{"compound": "PbSnS2", "space_group": "Amm2", "method": "DD-r²SCANH", "theoretical Eg^dir [eV]": 1.386}
{"compound": "SnSi7", "space_group": "Amm2", "method": "SCAN0", "theoretical Eg^dir [eV]": 1.641}
{"compound": "Ga5P4As", "space_group": "R3m", "experimental value": "GaP0.8As0.2 (alloy, F-43m): smallest direct gap 2.44 eV (polycrystal, 1e+17 carriers per cm³, 300 K, electroreflectance)", "method": "LDA", "theoretical Eg^dir [eV]": 1.240}
{"compound": "MgCd2Hg2Se5", "space_group": "I-4m2", "system": "-3.6% uniaxial strain along [110], other dimensions held", "method": "vdW-DF", "remark": "doubtful: the gap is so narrow that the bands may be crossed or inverted", "theoretical Eg^dir [eV]": 0.145}
{"compound": "InGa3P4", "space_group": "R3m", "method": "HSE06", "theoretical Eg^dir [eV]": 1.928}
{"compound": "chalcopyrite silver gallium telluride", "system": "-1.5% uniaxial strain along [110]", "experimental value": "unstrained AgGaTe2 (chalcopyrite, I-42d): band gap 1.32 eV (298 K, direct)", "method": "GW (G₀W₀@HSE06)", "theoretical Eg^dir [eV]": 1.439}
{"compound": "Bi4O7", "space_group": "P-1", "system": "+1.5% biaxial strain in the (100) plane", "experimental value": "unstrained Bi4O7 (P-1): band gap 1.82 eV (powder, UV-vis diffuse reflectance)", "method": "DD-r²SCANH", "theoretical Eg^dir [eV]": 2.783}
{"compound": "YGaCO", "space_group": "R-3m", "system": "-4.5% uniaxial strain along [1-100]", "method": "HSE06", "theoretical Eg^dir [eV]": 2.331}
{"compound": "magnesium hexafluorostannate", "space_group": "Fm-3m", "method": "DD-RSH-CAM", "theoretical Eg^dir [eV]": 12.65}
{"compound": "RbLuTe2", "space_group": "R-3m", "method": "WC", "theoretical Eg^dir [eV]": 2.087}
{"compound": "yttrium indium oxide", "space_group": "Pnma", "system": "-0.8% biaxial strain in the (010) plane", "method": "DD-r²SCANH", "theoretical Eg^dir [eV]": 5.385}
{"compound": "Sn3Se4TeS", "space_group": "Cm", "method": "HSE06", "theoretical Eg^dir [eV]": 1.383}
{"compound": "Sr2AlO3H", "space_group": "I4mm", "system": "+1.5% biaxial strain in the (110) plane", "method": "HISS+SOC", "theoretical Eg^dir [eV]": 6.585}
{"compound": "CuPt-ordered Ga2PAs", "system": "+1% biaxial strain in the (0001) plane", "experimental value": "GaP0.5As0.5 (alloy, F-43m): smallest direct gap 2.04 eV (polycrystal, 1e+17 carriers per cm³, 300 K, electroreflectance)", "method": "PBEsol", "theoretical Eg^dir [eV]": 0.843}
{"compound": "CaInSiH", "space_group": "P3m1", "system": "on the lattice of CaInGeH", "method": "HSE06", "theoretical Eg^dir [eV]": 1.679}
{"compound": "BaSrO4", "space_group": "Cmmm", "system": "-0.5% biaxial strain in the (100) plane", "method": "PBEsol", "theoretical Eg^dir [eV]": 2.398}